Relaxed structures from a DFT study of Re on Zr's site in ZrO2 (Pca21)

They can include metastable forms and reference structures, such as a clean host or a free molecule. Learned potentials proposed many of the starting structures, and made any amorphous part.

A periodic cell (O64ReZr31, charge -5), relaxed in HSE06 with forces of up to 0.14 eV/Å left:
96
Lattice="10.5722 0 0 5.2861 -10.1442 0 5.2861 0 -10.1948" pbc="T T T"
Zr 13.381 -6.257 -10.176
Zr 18.666 -6.231 -10.166
Zr 13.373 -1.217 -10.18
O 14.656 -9.987 -8.978
O 19.836 -10.039 -8.952
O 11.942 -0.226 -8.982
O 11.968 -5.287 -8.896
O 17.262 -5.261 -8.885
O 9.321 -4.854 -8.904
O 14.638 -4.904 -8.926
O 6.777 -0.281 -8.838
O 16.544 -7.978 -8.43
O 5.975 -2.883 -8.372
O 11.278 -2.9 -8.401
O 13.923 -2.257 -8.39
O 13.898 -7.251 -8.33
O 8.592 -7.224 -8.312
O 8.654 -2.232 -8.342
Zr 18.372 -9.006 -7.779
O 11.217 -7.996 -7.786
Zr 12.971 -8.962 -7.684
Zr 15.685 -6.281 -7.659
Zr 10.387 -1.208 -7.695
Zr 5.133 -1.107 -7.731
Zr 10.319 -6.271 -7.555
Zr 7.738 -3.9 -7.6
Zr 13.025 -3.903 -7.642
O 14.429 -9.98 -6.46
O 11.818 -0.211 -6.46
O 9.158 -9.945 -6.427
O 14.402 -4.901 -6.408
O 6.422 -5.246 -6.344
O 11.751 -5.246 -6.334
O 9.071 -4.915 -6.328
O 6.507 -0.203 -6.347
O 17.823 -7.971 -6.034
O 15.133 -7.278 -5.895
O 4.574 -2.193 -5.858
O 12.512 -2.873 -5.837
O 7.222 -2.845 -5.838
O 9.881 -2.192 -5.844
O 12.612 -8 -5.612
O 9.813 -7.206 -5.617
Zr 16.084 -8.963 -5.226
Zr 10.782 -8.921 -5.131
Zr 13.402 -6.217 -5.088
Zr 5.435 -3.867 -5.06
Zr 13.425 -1.161 -5.12
Zr 8.098 -1.145 -5.123
Zr 10.719 -3.87 -5.046
Zr 7.951 -6.4 -4.934
O 9.456 -10.023 -3.938
O 14.656 -9.899 -3.938
O 14.59 -4.801 -3.877
O 11.993 -0.132 -3.918
O 6.261 -7.621 -3.807
O 11.994 -5.251 -3.81
O 6.795 -5.063 -3.848
O 9.385 -4.888 -3.792
O 6.773 -0.161 -3.823
O 13.906 -7.154 -3.261
O 11.321 -2.86 -3.285
O 6.001 -2.806 -3.271
O 3.345 -2.164 -3.281
O 8.664 -2.189 -3.336
O 11.271 -7.965 -3.208
O 8.615 -7.207 -3.1
Zr 13.135 -8.912 -2.56
Zr 7.799 -3.85 -2.554
Zr 13.069 -3.88 -2.566
Zr 5.123 -1.118 -2.579
Zr 10.404 -6.262 -2.543
Zr 10.409 -1.054 -2.541
Zr 7.494 -8.9 -2.426
Zr 5.125 -6.58 -2.366
O 14.293 -10.086 -1.337
O 9.17 -9.925 -1.316
O 6.537 -5.312 -1.278
O 11.793 -5.264 -1.266
O 3.871 -4.896 -1.287
O 9.162 -4.866 -1.266
O 1.38 -0.44 -1.295
O 6.486 -0.182 -1.299
Re 5.436 -8.889 -0.989
O 12.55 -7.961 -0.709
O 9.891 -7.224 -0.669
O 1.98 -2.959 -0.666
O 7.199 -2.919 -0.722
O 4.585 -2.216 -0.73
O 9.859 -2.218 -0.735
O 4.559 -7.141 -0.47
O 7.252 -7.994 -0.44
Zr 10.723 -8.974 -0.066
Zr 5.432 -3.951 -0.04
Zr 10.75 -3.872 0.001
Zr 2.829 -1.179 -0.002

A periodic cell (O64ReZr31, charge -4, net moment 1 μB), relaxed in DD-RSH-CAM with forces of up to 0.14 eV/Å left:
96
Lattice="10.5722 0 0 5.2861 -10.1442 0 5.2861 0 -10.1948" pbc="T T T"
Zr 18.665 -6.253 -10.17
Zr 13.384 -6.231 -10.162
Zr 16.033 -3.854 -10.173
Zr 8.106 -1.181 -10.163
Zr 13.396 -1.195 -10.167
O 14.682 -10.011 -8.961
O 11.966 -0.206 -8.974
O 19.84 -10.071 -8.908
O 12.007 -5.257 -8.887
O 17.295 -5.249 -8.879
O 9.358 -4.895 -8.904
O 14.67 -4.93 -8.912
O 6.812 -0.274 -8.791
O 16.565 -7.954 -8.458
O 8.628 -7.267 -8.377
O 13.913 -7.291 -8.387
O 5.993 -2.867 -8.393
O 11.29 -2.881 -8.405
O 8.677 -2.267 -8.361
O 13.94 -2.293 -8.424
Zr 18.375 -9.004 -7.759
O 11.257 -7.962 -7.814
Zr 15.692 -6.292 -7.65
Zr 10.391 -1.211 -7.671
Zr 5.139 -1.118 -7.71
Zr 12.977 -8.956 -7.64
Zr 7.75 -3.908 -7.594
Zr 13.033 -3.896 -7.619
Zr 10.321 -6.279 -7.533
O 9.135 -9.964 -6.4
O 14.407 -10.011 -6.437
O 14.366 -4.928 -6.381
O 11.788 -0.189 -6.44
O 6.39 -5.229 -6.338
O 11.726 -5.239 -6.311
O 9.042 -4.939 -6.322
O 6.478 -0.195 -6.32
O 17.797 -7.944 -6.05
O 15.108 -7.312 -5.925
O 12.496 -2.855 -5.852
O 4.553 -2.22 -5.876
O 7.204 -2.842 -5.849
O 9.858 -2.22 -5.85
O 9.791 -7.238 -5.659
O 12.586 -8.004 -5.607
Zr 16.076 -8.947 -5.191
Zr 10.75 -8.933 -5.122
Zr 13.402 -6.249 -5.06
Zr 5.439 -3.862 -5.053
Zr 8.092 -1.163 -5.114
Zr 13.416 -1.174 -5.107
Zr 10.722 -3.867 -5.03
Zr 7.951 -6.404 -4.933
O 9.451 -10.047 -3.909
O 14.654 -9.91 -3.918
O 12.002 -0.118 -3.904
O 6.267 -7.588 -3.805
O 12.041 -5.239 -3.785
O 6.809 -5.065 -3.818
O 9.412 -4.893 -3.775
O 14.676 -4.913 -3.835
O 6.758 -0.16 -3.815
O 13.964 -7.257 -3.265
O 6.011 -2.794 -3.293
O 11.329 -2.836 -3.298
O 3.366 -2.216 -3.313
O 8.671 -2.183 -3.336
O 11.269 -7.948 -3.238
O 8.648 -7.24 -3.155
Zr 13.04 -8.937 -2.589
Zr 5.114 -1.143 -2.555
Zr 10.397 -6.259 -2.519
Zr 13.058 -3.867 -2.524
Zr 7.8 -3.824 -2.532
Zr 10.418 -1.048 -2.539
Zr 7.56 -8.92 -2.444
Zr 5.141 -6.413 -2.444
O 14.313 -10.017 -1.323
O 9.153 -9.935 -1.296
O 6.5 -5.251 -1.261
O 3.849 -4.882 -1.272
O 9.131 -4.874 -1.252
O 1.383 -0.438 -1.26
O 6.473 -0.159 -1.301
O 11.761 -5.242 -1.248
Re 5.473 -8.892 -0.975
O 12.506 -7.935 -0.759
O 9.849 -2.215 -0.765
O 4.524 -7.165 -0.652
O 9.863 -7.242 -0.699
O 1.964 -2.944 -0.682
O 7.19 -2.87 -0.74
O 4.567 -2.217 -0.748
O 7.213 -7.906 -0.598
Zr 10.716 -8.963 -0.045
Zr 5.431 -3.912 -0.004

A periodic cell (O64ReZr31, charge -5), relaxed in DD-RSH-CAM with forces of up to 0.24 eV/Å left:
96
Lattice="10.5722 0 0 5.2861 -10.1442 0 5.2861 0 -10.1948" pbc="T T T"
Zr 13.381 -6.253 -10.169
Zr 16.033 -3.868 -10.183
Zr 8.106 -1.178 -10.181
Zr 13.374 -1.224 -10.165
Zr 18.658 -6.235 -10.148
O 14.675 -10.007 -8.972
O 11.962 -0.212 -8.971
O 19.833 -10.066 -8.92
O 11.996 -5.261 -8.9
O 17.283 -5.242 -8.873
O 9.348 -4.873 -8.897
O 14.664 -4.924 -8.92
O 6.797 -0.274 -8.81
O 16.558 -7.958 -8.452
O 13.911 -7.276 -8.363
O 5.985 -2.867 -8.394
O 11.29 -2.877 -8.421
O 8.667 -2.252 -8.363
O 13.935 -2.285 -8.413
O 8.602 -7.245 -8.324
Zr 18.367 -9.005 -7.756
O 11.246 -7.959 -7.824
Zr 12.97 -8.954 -7.662
Zr 15.687 -6.287 -7.653
Zr 10.385 -1.211 -7.683
Zr 5.138 -1.114 -7.713
Zr 7.743 -3.894 -7.588
Zr 13.024 -3.896 -7.632
Zr 10.311 -6.275 -7.538
O 14.404 -10.003 -6.45
O 9.133 -9.961 -6.41
O 14.364 -4.926 -6.407
O 11.788 -0.189 -6.45
O 6.386 -5.22 -6.349
O 11.722 -5.223 -6.324
O 9.035 -4.939 -6.319
O 6.48 -0.183 -6.326
O 17.805 -7.949 -6.038
O 15.122 -7.298 -5.913
O 12.502 -2.855 -5.855
O 7.208 -2.824 -5.862
O 4.562 -2.213 -5.878
O 9.868 -2.215 -5.866
O 12.596 -7.984 -5.633
O 9.808 -7.235 -5.644
Zr 16.08 -8.953 -5.205
Zr 10.787 -8.923 -5.098
Zr 13.399 -6.224 -5.074
Zr 8.096 -1.15 -5.11
Zr 13.425 -1.171 -5.106
Zr 5.437 -3.861 -5.047
Zr 10.716 -3.857 -5.027
Zr 7.96 -6.402 -4.929
O 9.491 -10.06 -3.932
O 14.677 -9.927 -3.939
O 6.837 -5.035 -3.865
O 14.62 -4.824 -3.871
O 12.021 -0.116 -3.918
O 6.267 -7.6 -3.803
O 12.023 -5.235 -3.799
O 9.421 -4.903 -3.779
O 6.803 -0.15 -3.808
O 8.682 -2.21 -3.355
O 13.919 -7.182 -3.278
O 6.015 -2.788 -3.292
O 11.342 -2.843 -3.304
O 3.362 -2.188 -3.298
O 11.287 -7.945 -3.227
O 8.639 -7.231 -3.139
Zr 5.134 -1.128 -2.556
Zr 13.138 -8.919 -2.542
Zr 10.406 -6.268 -2.523
Zr 13.076 -3.875 -2.547
Zr 7.808 -3.843 -2.547
Zr 10.415 -1.057 -2.524
Zr 7.504 -8.906 -2.425
Zr 5.109 -6.565 -2.367
O 14.28 -10.106 -1.334
O 9.154 -9.94 -1.303
O 6.508 -5.285 -1.28
O 11.773 -5.251 -1.255
O 3.847 -4.899 -1.269
O 9.136 -4.882 -1.26
O 1.378 -0.431 -1.286
O 6.465 -0.163 -1.286
Re 5.411 -8.893 -0.996
O 9.851 -2.237 -0.754
O 12.536 -7.943 -0.731
O 9.879 -7.244 -0.693
O 1.969 -2.944 -0.681
O 7.187 -2.896 -0.747
O 4.566 -2.227 -0.749
O 7.228 -7.943 -0.515
O 4.526 -7.141 -0.501
Zr 10.715 -8.972 -0.051
Zr 5.431 -3.938 -0.029
